With DFT (PBEsol), we obtain for TlC4O2F2 in P-1 (+1.5% uniaxial strain along [010]) a calculated energy band gap of 2.9 eV.

Calculations on Pt5CuAl4 in P4/mmm with DFT (PBEsol) yield a lowest Γ-point phonon frequency excluding acoustic modes (imaginary reported as negative) of 50.08 cm^-1.

Calculations on LaPO4 in I41/a with HSE06 hybrid DFT yield a formation energy per atom of -3.2 eV atom⁻¹. In the lab, LaPO4 (P21/c) shows a formation enthalpy of -3.445 eV/atom (powder, 298 K, oxide melt solution calorimetry).

With WC, we obtain for Cd2ZnS2Se in P3m1 (at 3 GPa) an effective mass of electrons of 0.10 m0.